Computed values

[PBEsol] Sr4GeSeI2 (space group P2/m): lowest optical phonon at the zone centre (negative if imaginary) = 46.73 cm⁻¹
[PBEsol] CaNb2O6 (calcium metaniobate) (space group C2/m, no. 12), -0.5% isotropic strain within the (001) plane (remark: without LO-TO splitting): highest zone-center phonon = 847 cm⁻¹; vs measured: unstrained CaNb2O6 (Pbcn): highest zone-centre phonon = 904 cm⁻¹ (powder, FT-Raman at room temperature)
[HSE06] Ag3CuIn2 (space group Pm, no. 6): density of states within about 0.2 eV of the Fermi level = 0.228 states/eV per atom
[PBEsol] Sr2CaPd3Si6 (space group C2/m, no. 12), cell parameters taken from Sr2CaNi3Si6: lowest optical phonon at the zone centre (negative if imaginary) = 32.51 cm⁻¹
[HSE12+SOC] MoPt2Zn (space group P4/mmm, no. 123) (remark: without LO-TO splitting): highest zone-center phonon = 235 cm⁻¹
[r2SCAN] TaAu (space group Cmmm, no. 65): density of states within about 0.4 eV of the Fermi level = 0.676 states/eV per atom
[r2SCAN] Ta3Ir4Cu (space group Pmmm): volume = 15.2 Å³ per atom
[r²SCAN+D3(BJ)] SrZrSi2O7 (space group Cmcm, no. 63) (remark: doubtful): electron effective mass = 1.76 electron masses
[r²SCAN+D3(BJ)] SrOBr (space group C2/m), at 6 GPa: volume = 19.7 Å³ per atom
[MACE-MPA-0 (machine-learned potential)] AuBiOTe (space group Cmme): shear modulus (Hill average) = 15.11 GPa, Young's modulus (Hill average) = 42.19 GPa, Poisson's ratio (Hill average) = 0.396, longitudinal speed of sound in a polycrystal = 2.923 km/s, transverse speed of sound in a polycrystal = 1.214 km/s, elastic Debye temperature = 145.4 K
[MACE-MPA-0 (machine-learned potential)] PtAu2Al (space group I4/mcm): formation energy = -0.37 eV per atom
[MS2] Ga2AlPAs2 (space group I-4m2, no. 119) (remark: doubtful: it includes the strain energy of another functional's geometry): formation energy = -0.44 eV per atom
[HSE06+D3] TeAsCl (space group P63mc), +2.4% uniaxial strain along [1-100]: calculated smallest direct gap = 1.756 eV, energy relative to the unstrained cell = 3.157 meV/atom, uniaxial stress, positive in tension = 1.622 GPa
[GW (G₀W₀@HSE06)] Mg3Cd3S4Se2 (space group P4mm, no. 99): calculated band gap = 1.85 eV
[PBEsol] SrCP2 (space group R-3m): elastic constant C44 = -1.81 GPa
[r2SCAN] Ti2Al (space group P63/mmc, no. 194), cell parameters taken from Ti2Sn: density of states within about 0.2 eV of the Fermi level = 1.212 states/eV per atom